According to QSGW, monoclinic silver zinc gallium telluride (AgZnGaTe₃) [Cm] has a calculated band gap of 1.4 eV.

At the r2SCAN meta-GGA level, the (20-1) facet of monoclinic intermetallic Fe₇Ni₃ [C2/m] shows a workfunction of 4.4 eV.

According to r2SCAN meta-GGA, trigonal uranium nitride (U₂N₃) [P-3m1] has a heat of formation of -1.6 eV per atom. Experimentally, U2N3 (Ia-3) has a formation enthalpy of -169.4 kcal/mol (298 K, dissociation pressure).

According to r2SCAN meta-GGA, γ2-Al₈Cr₅ has a cell volume per atom of 15 A^3/atom. As measured, it has a volume of 14.25 Å³/atom (diffraction).

According to derived from the RPA on the spins' coupling (on r²SCAN+U's orbitals), triclinic NaMo₂P₄O₁₄ [P1] (remark: too small to rank the orders) has an energy gain of the best antiparallel spin arrangement over parallel alignment in the random phase approximation of 0.0 meV per magnetic atom.

According to r2SCAN meta-GGA, Mn2AlB2 MAB phase [Cmmm] (no spin) has a crystallographic density Dx of 5.96 g/cm^3, a cohesive energy (E_coh) of 4.83 eV per atom and a density of states at the Fermi energy of 0.52 per eV per atom.

According to r2SCAN meta-GGA, the (102) surface of BaPd2In [Pnma] has a workfunction of 2.5 eV.

According to rev-vdW-DF2, GaAsSe3 [Cmc21] has a heat of formation of -0.3 eV per atom.